DFT results

MgZn3O4 [P-43m] by TASK => calculated bandgap energy 2.80 eV; vs observed: Mg0.25Zn0.75O (alloy, wurtzite, P63mc): band gap = 3.8 eV (film, 300 K, optical absorption)
TaNb2Mo5 [I4/mmm], -1.5% biaxial strain in the (001) plane by HSE12+SOC => calculated bandgap energy 0.00 eV